| compound | symmetry | method | remark | result | measured |
|---|---|---|---|---|---|
| orthorhombic RbAlGe₂O₆ | Cmcm | r2SCAN+rVV10 | - | net moment 0.00 μB/atom | - |
| cubic RaHfF₆ | Fm-3m | PBE0 | - | calculated band gap 9.63 eV | - |
| hexagonal CsBaBi | P6₃/mmc | PBEsol, quasi-harmonic to first order | - | mean linear thermal expansion at 300 K by PBEsol 26.5 10⁻⁶/K; mean Grüneisen parameter at 300 K by PBEsol 1.67; thermal pressure coefficient at 300 K by PBEsol 1.63 MPa/K | - |
| tetragonal ErFe₂B₂ | I4/mmm | DFT-PBE | - | density 8.34 g/cm³; energy above competing phases 0 meV/atom; states at Fermi level 0.54 per eV per atom | - |
| hexagonal La₂IrAs₂ | P6₃/mmc | DFT-r2SCAN | - | energy of formation -1.37 eV/atom | - |
| rhombohedral La₁₃Sm₃Mg₄Cu₄ | R3m | the Hubbard-I limit (on PBEsol, with multiplets scaled to measurement) | - | valence of the lanthanide in the Hubbard-I limit 3 | - |
| monoclinic FePdCl₄ | C2/c | r2SCAN+U | - | calculated band gap 1.19 eV | - |
| ScCoC2 | Amm2 | DFT-r2SCAN | - | bulk modulus 194 GPa | - |
| hexagonal Ti₆BAs₂ | P-62m | DFT-r2SCAN | - | shear modulus 105 GPa; Young's modulus 256 GPa | - |
| HfPtSi | F-43m | DFT-r2SCAN | - | energy of formation -1.11 eV/atom | - |
| triclinic Ba₃Sn₂O₅(OH)₄ | P-1 | r2SCAN+rVV10 | - | shear modulus 55.8 GPa; Young's modulus 140 GPa | - |
| hexagonal Pu₂Tc₃Ru₃B₄ | P6/mmm | DFT-PBE | - | net moment 0.69 μB/atom | - |
| tetragonal Te₅O₄F₂₂ | I4/mmm | DFT-r2SCAN | - | net moment 0.00 μB/atom | - |
| triclinic CsZnBrCl₃ | P1 | DFT-r2SCAN | - | density 2.97 g/cm³; energy above competing phases 22 meV/atom; cohesive energy 2.69 eV/atom | - |
| rhombohedral RbScS₂ | R-3m | DFT-PBE | - | net moment 0.00 μB/atom | - |
| orthorhombic Ba₅Rh₅Ga | Amm2 | DFT-r2SCAN | - | largest atomic moment 0.28 μB; magnetisation 0.03 T; size of the spin polarisation at Fermi level 17 %; lead of parallel spins over the best other order 1 meV per magnetic atom | - |
| triclinic IrSi₃BAs₄ | P1 | DFT (LDA) | - | net moment 0.00 μB/atom | - |
| orthorhombic Cu₂ZnB₂S₅ | C222₁ | DFT-r2SCAN | - | volume 15.1 Å³/atom | - |
| cubic V₃Ni | Pm-3n | DFT-r2SCAN | - | calculated band gap 0.00 eV | band gap = 0 eV (A15, a metal, no gap) |
| tetragonal ScNiRhGa₄ | P4/mmm | DFT-r2SCAN | - | volume 15.1 Å³/atom | - |
| hexagonal NaAu₅ | P6/mmm | DFT-r2SCAN | - | volume 20.5 Å³/atom | - |
| tetragonal MnSn₂Te₃ | P4/nmm | r2SCAN+rVV10 | - | volume 31.7 Å³/atom | - |
| trigonal U₁₀C₂S₃ | P-3m1 | DFT-r2SCAN | the magnetic order is undecided | net moment 0.07 μB/atom | - |
| rhombohedral baria | R3m | DFT-r2SCAN | - | shear modulus 23 GPa; Young's modulus 64 GPa | BaO (Fm-3m): shear modulus = 36 GPa (298 K) |